Simulation summary

Within HSE06, the (110) face of half-Heusler ZnLiAs (F-43m, #216) (8.3 Å thick) is found to have a calculated smallest direct gap of 1.667 eV. In the lab, bulk ZnLiAs (F-43m) shows a band gap of 1.51 eV (300 K, optical absorption edge). Within GW (G0W0 from r²SCAN), a two-dimensional structure of BSe (Fmm2, #42) (4-layer-thick film) is found to have a calculated smallest direct gap of 4.256 eV. Within r2SCAN, the (110) face of Zn2PAt (I-42d, #122) (6.3 Å thick) is found to have a calculated smallest direct gap of 2.529 eV. Within HSE06, a (010)-cut slab of barium indium lead phosphide (Ba2InPbP) (ca. 10 Å thick, in the ordered crystal's own setting, outermost In sites occupied by Ga) is found to have a calculated smallest direct gap of 0.304 eV. Within PBEsol, the (010) face of InZnNO (Pmc2_1, #26) (5.8 Å thick) (remark: doubtful: the cells may differ in a second way, such as a distortion that only some of them made, so their differences needn't come from the stated change) is found to have a calculated smallest direct gap of 0.727 eV. The (100) face of GaInAg2Se2Te2 (C2, #5) (15.6 Å thick) was studied in HSE06, where its calculated smallest direct gap equals 0.941 eV. Within HSE06+D3(BJ), a two-dimensional structure of sodium zirconium chloride (Na2ZrCl6) (R-3, #148) (3-layer-thick film) is found to have a calculated smallest direct gap of 5.099 eV and a harmonic mean of the directional hole effective masses of 7.074 mₑ. Rb2Na3Br5 (C2/m) was studied in LDA, where its calculated smallest direct gap equals 3.624 eV. The (110) face of Ge2STe (P2_1/m, #11) (9.9 Å thick) was studied in HSE06, where its calculated smallest direct gap equals 1.273 eV. The (010) face of Al2In3NP4 (Cm, #8) (5.9 Å thick) was studied in HSE12+SOC, where its calculated smallest direct gap equals 1.918 eV. Within HSE06, a two-dimensional structure of W2SeTe3 (Pmc2_1, #26) (2-layer-thick film) is found to have a calculated smallest direct gap of 1.305 eV. The (11-20) surface of InAu2SbBi2 (R3m) (4.7 Å film) was studied in HSE06, where its calculated smallest direct gap equals 0.324 eV. The (101) face of Cd2GeSe4 (I-42m, #121) (5.2 Å thick) was studied in PBEsol, where its calculated smallest direct gap equals 2.214 eV. Within HSE06, cesium potassium zinc arsenide (CsKZn2As2) (P-3m1, #164) is found to have a calculated smallest direct gap of 1.040 eV and a harmonic mean of the directional hole effective masses of 0.157 mₑ. Within TASK, strontium beryllium nitride (SrBe2N2) (I4/mcm, #140) is found to have a calculated smallest direct gap of 3.255 eV. Within r2SCAN, the (100) face of intermetallic SrScIn (P4/nmm, #129) (9.8 Å thick) is found to have a calculated smallest direct gap of 0.206 eV. Within HSEsol, SnGe4Si (I-4m2) is found to have a calculated smallest direct gap of 0.554 eV. Within HSE06, the (100) surface of Ga2O3 (Pbcn) (14.7 Å film) is found to have a calculated smallest direct gap of 4.130 eV. As measured, bulk Ga2O3 (β, C2/m) has a smallest direct gap of 4.9 eV (ARPES). The (11-20) face of ZnCaSbH (R-3m, #166) (10.8 Å thick) was studied in HISS+SOC, where its calculated smallest direct gap equals 1.756 eV. SnHg2SiAs4 (I-4, #82) was studied in HISS, where its calculated smallest direct gap equals 0.234 eV. Within HSE12s, the (100) face of Ruddlesden–Popper TiLaNaO4 (5.6 Å thick) is found to have a calculated smallest direct gap of 4.423 eV. Within GLLB-SC, Ga2S3 (Cmc21) is found to have a calculated smallest direct gap of 3.097 eV. Experiment gives Ga2S3 (monoclinic, Cc) a band gap of 3.05 eV (single crystal, 300 K, thermoreflectance). cesium thallium fluoride (CsTlF2) (C2/m, #12) was studied in PBEsol, where its calculated smallest direct gap equals 3.724 eV. Within HISS, a (100)-cut slab of barium copper oxide (Ba2Cu2O3) (ca. 13 Å thick, in the ordered crystal's own setting, outermost Ba sites occupied by Pb) is found to have a calculated smallest direct gap of 2.458 eV.